DFT results

Measurements on ZrGeO4 (I41/a) find a volume of 10.41 Å³/atom (diffraction).
Task: estimate the rSCAN result for zirconium germanate (ZrGeO4) (space group Cmmm).
Answer: volume per atom 11.1 A^3/atom

As measured, CaTiO3 (Pnma) has a volume of 11.18 Å³/atom (diffraction).
Q: What does SevenNet-l3i5 (machine-learned potential) give for calcium titanate (CaTiO3) (space group Cmcm)?
A: The volume per atom is 11.5 A^3/atom.

Task: estimate the r²SCAN result for ZrHfS4 (space group R-3m).
Answer: volume per atom 19.4 A^3/atom

Q: What does Stillinger-Weber (force field) give for ZnCdS2 (space group P3m1) ((0001) biaxial strain, ε = +3%)?
A: The volume per atom is 23.0 A^3/atom.

Task: estimate the PBEsol result for NbZrCN (space group R3m) (uniaxial strain ε = +1% along [11-20]).
Answer: volume per atom 11.5 A^3/atom

Task: estimate the PBE result for AlGaNP (space group P3m1).
Answer: volume per atom 16.1 A^3/atom

Experimentally, HgTe (F-43m) has a volume of 33.85 Å³/atom (diffraction).
Task: estimate the MACE-MPA-0 (machine-learned potential) result for NaCl-type mercury telluride.
Answer: volume per atom 29.5 A^3/atom

Task: estimate the PBE+U result for Mn2K2Si2O7 (space group P-31m).
Answer: volume per atom 12.6 A^3/atom

Experimentally, unstrained Pd (Fm-3m) has a volume of 14.71 Å³/atom (diffraction).
Q: What does MEAM (force field) give for palladium (Pd) (space group Fm-3m) ((110) biaxial strain, ε = -1%)?
A: The volume per atom is 14.6 A^3/atom.

Task: estimate the PBE result for Co4GeSi3 (space group R3) (under 3 GPa).
Answer: volume per atom 11.1 A^3/atom

Task: estimate the PET-OMat-S+D3(BJ) (machine-learned potential) result for ZrSn2GeS4Se4 (space group C2) (remark: doubtful: it relaxed to a cell whose proportions differ from the given one's by over 8%).
Answer: volume per atom 27.5 A^3/atom

Q: What does PBEsol give for WMo3Si8 (space group C2/m) (-0.8% biaxial strain in the (001) plane)?
A: The volume per atom is 13.2 A^3/atom.

Q: What does PET-OMat-S (machine-learned potential) give for InAl3N4 (space group P6_3mc)?
A: The volume per atom is 11.8 A^3/atom.

Task: estimate the MACE-MPA-0 (machine-learned potential) result for ErPt5 (space group P6/mmm) (-1.6% uniaxial strain along [11-20]).
Answer: volume per atom 18.2 A^3/atom

Task: estimate the PET-MAD-S 1.6 (machine-learned potential) result for Ti5W3Si6Ge2 (space group Pmm2).
Answer: volume per atom 15.0 A^3/atom

Task: estimate the LDA result for KSbP2 (space group Fd-3m).
Answer: volume per atom 45.3 A^3/atom

Q: What does PET-OMat-S (machine-learned potential) give for Hf4CP4 (space group I4/mmm) ((001) biaxial strain, ε = -1.2%)?
A: The volume per atom is 23.5 A^3/atom.

Q: What does Stillinger-Weber (force field) give for Zn6Se5Te (space group P3m1)?
A: The volume per atom is 23.8 A^3/atom.

Measurements on CoSi2 (Fm-3m) find a volume of 12.87 Å³/atom (diffraction).
Task: estimate the PBE result for fluorite-type cobalt disilicide.
Answer: volume per atom 12.8 A^3/atom

Q: What does PBE+U give for CoGd3Ge2 (space group Pnma)?
A: The volume per atom is 23.2 A^3/atom.

Q: What does PBEsol give for NbTaP2 (space group Imm2) ((001) biaxial strain, ε = +0.8%)?
A: The volume per atom is 15.6 A^3/atom.

When GaAs (F-43m) is measured, the volume is 22.59 Å³/atom (diffraction).
Task: estimate the PBE+D3 result for rock-salt gallium arsenide (space group Fm-3m).
Answer: volume per atom 19.1 A^3/atom

Task: estimate the revPBE+D3(BJ) result for monoclinic indium monoselenide.
Answer: volume per atom 25.3 A^3/atom

Q: What does optB88-vdW give for Ge3Hf3N8 (space group Pm)?
A: The volume per atom is 15.0 A^3/atom.